DFT results

Task: estimate the HSE06 result for ordered Ga0.25Al0.75Sb0.25P0.25As0.5 (Imm2) (Imm2 chemical order, 100% hetero-pairs).
Answer: computed energy gap 1.2 eV

Task: estimate the GGA-PBEsol result for indium(I) bromide (Cmcm) ((010) in-plane biaxial strain of -3%).
Answer: computed energy gap 0.3 eV
In the lab, InBr (Cmcm) shows a band gap of 2.13 eV (an indirect exciton gap, at 2 K, by wavelength-modulated absorption, on a single crystal).

Q: What does GGA-PBEsol give for La4Pd3Rh (Cm) (Cc-type ordering)?
A: The computed energy gap is 0.0 eV.

Task: estimate the GGA-PBEsol result for ordered ZrV2MoSi1.5Ge0.5 (C2).
Answer: computed energy gap 0.0 eV